cubic PbZrO3 in Pm-3m, no. 221, started as Pm-3m by revTPSS => enthalpy of formation -2.46 eV/atom
SrPd2As2 in P4/nmm by PET-OMat-S (machine-learned potential) => enthalpy of formation -0.77 eV/atom
tetragonal Cd3Zn2S5 in I4/mmm, no. 139 by PBEsol => enthalpy of formation -0.52 eV/atom
antifluorite Cu2Te by PBE => enthalpy of formation 0.10 eV/atom; vs experiment: Cu2Te (hexagonal, P6/mmm): formation enthalpy = -41.8 kJ/mol (298 K)
rhombohedral Al4Ga3As7 in R3m, no. 160, R3m order with 29% unlike pairs by PBE => enthalpy of formation -0.43 eV/atom
tetragonal Al2AsSb in P-4m2, no. 115 by PET-MAD-S 1.6 (machine-learned potential) => enthalpy of formation -0.40 eV/atom
Re4Se5Te3 in P3m1 by PBE+D3(BJ) => enthalpy of formation 0.03 eV/atom
triclinic MgCdZnO3 in P1, no. 1, P1 order with 69% unlike pairs by SevenNet-l3i5 (machine-learned potential) => enthalpy of formation -1.68 eV/atom
rhombohedral GaAl3O6 in R3, no. 146 by WC (remark: doubtful: it includes the strain energy of another functional's geometry) => enthalpy of formation -2.84 eV/atom
tetragonal Cd4S2SeTe in P4mm, no. 99 by r2SCAN (remark: doubtful: it includes the strain energy of another functional's geometry) => enthalpy of formation -0.57 eV/atom
tetragonal Zr2Zn in I4/mmm, no. 139 by PBEsol => enthalpy of formation -0.18 eV/atom
trigonal PtSb2 in P-3m1, no. 164 by r²SCAN+rVV10 (remark: doubtful: it includes the strain energy of another functional's geometry) => enthalpy of formation -0.36 eV/atom; vs experiment: PtSb2 (Pa-3): formation enthalpy = -159.6 kJ/mol (powder, high-temperature direct synthesis calorimetry)
tetragonal Fe5Co6Pt2Cu in P4mm, no. 99 by PBE (remark: doubtful: it includes the strain energy of another functional's geometry) => enthalpy of formation -0.04 eV/atom
LiAg2H6 in P321 by PBEsol => enthalpy of formation 0.22 eV/atom
Nb2MoCN2 in P3m1 by PBEsol => enthalpy of formation -0.93 eV/atom
PdNiSn2 in P-3m1 by revTPSS (remark: doubtful: it includes the strain energy of another functional's geometry) => enthalpy of formation -0.43 eV/atom